formula; symmetry; case; method; result; experiment
(110) GaP surface; -; 15.4 Å thick layer; PBEsol; "average nearest-neighbor distance 2.339 angstrom; vertical distance between the film's topmost and bottommost nuclei 13.88 angstrom; shortest interatomic distance 2.317 angstrom"; -
orthorhombic SrBr2; Pnma; -; PBE; "a-axis length 11.52 angstrom; b lattice parameter 4.803 angstrom; unit-cell parameter c 7.868 angstrom; ρ 3.776 g/cm^3; average nearest-neighbor distance 3.125 angstrom; shortest interatomic distance 3.095 angstrom"; "a = 11.42, b = 4.3, c = 9.2 Å (diffraction, on the paper's own axes); SrBr2 (P4/n): density 4.2 g/cm³ (297 K)"
tetragonal ScNi4N5; P4/mmm; -; MACE-MPA-0 (machine-learned potential); "C11 117.4 GPa; C12 107.6 GPa; C13 92.15 GPa; C33 207.2 GPa; C44 -213.4 GPa; maximum zone-centre vibrational frequency of the computational cell 530.5 cm-1"; -
rhombohedral NbSiC2; R3m; neutral vacant silicon site (VSi), cell size N_atoms = 28; r2SCAN; DOS within ~0.4 eV of EF 0.289 states/eV per atom; -
(100) orthorhombic Ga3Al2AsSb4 surface; Imm2; 8.6 Å thick layer; PBEsol; surface energy 0.59 J/m^2; -
stibnite (Sb2S3); -; two-dimensional crystal, 2-layer stack; PBE+D3(BJ); cleaving energy 0.58 J/m^2; -
trigonal Pr2O3; P-3m1; -; r2SCAN; highest spin moment of any atom 1.849 Bohr magnetons; -
cubic MnFePdSi; F-43m; -; PBEsol; mean atomic volume 12.3 Å3/atom; -
(0001) trigonal Au2Cu surface; P-3m1; 19.9 Å thick layer; PBE; E_vac − EF 4.85 eV; -
monoclinic Ga2AlP3; Cm; tellurium on the phosphorus site (TeP) (next to 1 Al and 3 Ga), 1-in-15 replacement; PBE; "a-axis length 6.796 angstrom; b lattice parameter 11.79 angstrom; unit-cell parameter c 3.925 angstrom; average distance from the dopant site to its 4 nearest neighbors 2.696 angstrom; ΔV_atom/V_atom 2.385 %"; -
(101) rutile MgF2 surface; -; 5.2 Å thick layer; r2SCAN; ionisation energy 8.88 eV; -
SrCaF4; P4/mmm; neutral Ca vacancy, 48-atom cell, from the pure elements; r2SCAN; defect formation energy 15.06 eV; -